First-principles data

Formula & Symmetry & lab value & Method & Remark & Result \\
\hline
rhombohedral CaPdH6 & R-3m & - & DD-r²SCANH & - & theoretical lowest direct band-gap energy E_dir 4.056 eV \\
tetragonal BaRhSi3 & I4mm & - & DFT-PBEsol & - & atomic volume 19 Å³ per atom \\
trigonal CaLaZn3In & P3m1 & - & MACE-MPA-0 (machine-learned potential) & - & Voigt–Reuss–Hill shear modulus 28.39 GPa; polycrystalline Young's modulus (Hill) 69.70 GPa; second-order elastic constant C11 97.78 GPa; second-order elastic constant C12 30.74 GPa; second-order elastic constant C13 23.32 GPa; second-order elastic constant C33 52.91 GPa \\
ZrVP & P-62m & ZrVP (Pnma): volume 15.39 Å³/atom (diffraction) & DFT-HSE06 & doubtful & atomic volume 15 Å³ per atom \\